DFT results

- CsAgPbF6 (space group #149), neutral vacancy on the F sublattice, 27-atom supercell: PBEsol net spin moment of the cell 1 μB, largest spin moment on one atom 0.439 μB
- Ba2PdSn3 (space group #69), neutral vacancy on the Pd sublattice, 24-atom supercell, elemental reference states: r2SCAN defect formation energy 1.31 eV
- TiNb2Ru3 (space group P-3m1), (11-20) surface, 4.4 Å film: HSE06 density of states within about 0.2 eV of the Fermi level 0.638 states/eV per atom
- Pb5Se2Te3 (space group Immm), (100) surface, 8.9 Å film: WC (remark: doubtful: the cells may differ in a second way, such as a distortion that only some of them made, so their differences needn't come from the stated change) electron affinity 3.73 eV
- Pb2CoTeO6 (space group #12), neutral vacancy on the Pb sublattice, 30-atom supercell: HSE06 largest shift of a host atom 0.436 Å
- Ta5VCN5 (space group #156), neutral vacancy on the vanadium sublattice, 48-atom supercell, elemental reference states: PBEsol defect formation energy 4.06 eV
- Sr2CoTaO6 (space group Fm-3m), Mn substituting for Co, 1 in 4: AM05+U (remark: doubtful: the moment doesn't fit the electron count, so bands are partly filled on this k-mesh) calculated widest gap near the Fermi level 0.214 eV, calculated gap between filled and empty levels 0.000 eV
- La3RhSe2 (space group #139), (110) surface plane, t_film = 12.1 Å: HSE06 work function 2.71 eV
- Ti6WIr5 (space group Cmmm), (010) surface, 12.9 Å film: r2SCAN density of states within about 0.2 eV of the Fermi level 0.580 states/eV per atom
- Pb8S3Se3Te2 (space group #6), neutral vacancy on the Se sublattice (site 1 of 3), 32-atom supercell, elemental reference states: SevenNet-l3i5 (machine-learned potential) defect formation energy 1.78 eV
- TiPd2Sn (space group #139), (100) surface plane, t_film = 8.5 Å: HSE06 calculated band gap 0.00 eV
- Mg4Zn4S7Se (space group Pm): HSE06 calculated widest gap near the Fermi level 3.301 eV, calculated gap between filled and empty levels 3.301 eV
- Au2InSn (space group R3m), (11-20) surface, 4.0 Å film: LDA (remark: doubtful) density of states within about 0.2 eV of the Fermi level 0.442 states/eV per atom
- Ti2Hf2MoC5 (space group #166), neutral B interstitial, 40-atom supercell: PBEsol density of states within about 0.4 eV of the Fermi level 0.287 states/eV per atom
- NiCuAl2 (space group #225), Li dopant on a Cu site, 1-in-8 replacement: r2SCAN density of states within about 0.4 eV of the Fermi level 0.223 states/eV per atom
- Cs2GeCl4Br2 (space group #139), (101) surface plane, t_film = 11.9 Å: SCAN ionization potential 6.48 eV
- BiAs2SbSe2Te4 (space group Pm): r2SCAN+D3(BJ) (remark: doubtful: the cells may differ in a second way, such as a distortion that only some of them made, so their differences needn't come from the stated change) energy of mixing from Bi3SbSe2Te4 and As3SbSe2Te4 in the R3m structure 20.28 meV/atom
- Na2LaSbS4 (space group #10): r2SCAN+D3(BJ)-ATM energy of formation -1.51 eV per atom
- B11 TiAu (space group #129), Ni dopant on a Ti site, 1-in-16 replacement: PBEsol density of states within about 0.4 eV of the Fermi level 0.710 states/eV per atom
- ordered Ge0.6875Si0.3125 (space group #156), neutral vacancy on the Ge sublattice (site 7 of 11), supercell of 48 atoms, under silicon-rich conditions: PET-OMat-S (machine-learned potential) defect formation energy 2.26 eV
- Zn4Ge4TeSe3 (space group #156): MACE-MPA-0 (machine-learned potential) energy of formation -0.02 eV per atom
- TlCNS (space group #57), (010) surface plane, t_film = 6.7 Å: TM (remark: doubtful: it includes the strain energy of another functional's geometry) surface energy 0.21 J/m²
- SrCaCu2P2 (space group #164), neutral vacancy on the Cu sublattice, 24-atom supercell, elemental reference states: HSE06 (remark: doubtful: it includes the strain energy of another functional's geometry) defect formation energy 1.04 eV
- LaRhNiP2 (space group #67), Al dopant on a Ni site, 1-in-6 replacement: PBEsol density of states within about 0.4 eV of the Fermi level 0.581 states/eV per atom
- SiAs2, neutral vacancy on the Si sublattice (site 1 of 2) in a sheet, supercell of 48 atoms, under arsenic-rich conditions: HSE06 defect formation energy 2.39 eV
- K2RuOsO2Cl8 (space group #2): LDA (remark: doubtful: it includes the strain energy of another functional's geometry) energy of mixing from KOsOCl4 and KRuOCl4 in the C2/m structure -7.535 meV/atom
- Cs6Fe2O5 (space group #8), Al dopant on a Fe site (site 1 of 2), 1-in-4 replacement: PBEsol net spin moment of the cell 3 μB, largest spin moment on one atom 3.048 μB
- ScFeAl2 (space group #123), neutral vacancy on the Fe sublattice, 32-atom supercell: PBEsol+DMFT largest lasting moment of a d shell in the paramagnet 0.536 μB, largest instantaneous moment of a d shell 1.711 μB
- TeO3 (space group #167): Hartree-Fock calculated widest gap near the Fermi level 11.19 eV, calculated gap between filled and empty levels 11.19 eV [expt.: optical gap = 3.1 eV (at an unstated temperature, by diffuse reflectance)]
- Cr15Sb (space group #71), closely spaced impurity pair: HSE06 (remark: doubtful: it includes the strain energy of another functional's geometry) interaction energy of the pair (negative for attraction) 0.600 eV
- Y5SiSe4 (space group #87), (100) surface plane, t_film = 18.1 Å: r2SCAN density of states within about 0.2 eV of the Fermi level 0.379 states/eV per atom
- Zr2Ta3C5 (space group #12), Ge dopant on a C site (site 3 of 3), 1-in-15 replacement: HSE06 density of states within about 0.4 eV of the Fermi level 0.229 states/eV per atom